stillwellite-type BaBAsO5 / hybrid DFT (HSE06) / calculated VBM–CBM gap 5.87 eV
gadolinium zirconate (No. 227) / r²SCANh / calculated minimum direct band gap 4.54 eV / volumetric mass density 6.87 g/cm³ / decomposition energy (negative if stable) 15 meV atom⁻¹
KNbSe2 (No. 194), temperature: 600, doping: 19 / r²SCAN's bands with HSE06's correction to the gap (with spin-orbit coupling) / calculated band gap with SOC (negative for band overlap) 1.22 eV
PbB2Se4 (No. 97) / hybrid DFT (HSE06) / ΔHf -0.29 eV per atom
Ga2AlN3 (No. 36) / hybrid DFT (HSE06) / frequency of the highest optical mode at Γ calculated with the HSE06 hybrid functional, neglecting LO–TO splitting 724 cm^-1 / band strength A of the most intense infrared absorption with the HSE06 hybrid functional 1657 km/mol per formula unit / summed intensity of all IR-active modes per unit volume with the HSE06 hybrid functional 86.58 km/mol per Å³ / fraction of the total IR intensity in the strongest line (HSE06) 29 %
NiAs-type platinum monobismuthide / DFT (r2SCAN) / average volume per atom 23.0 Å^3/atom; vs experiment: volume = 22.13 Å³/atom (diffraction)
Ga3S (No. 166) / r²SCAN+rVV10, for the best-conducting or the mean polarisation / lowest plasmon resonance energy (max-conductivity or avg. polarization) 15.36 eV
AuGeTe (No. 198) / r²SCAN+rVV10 / net spin moment 0.00 Bohr magnetons per atom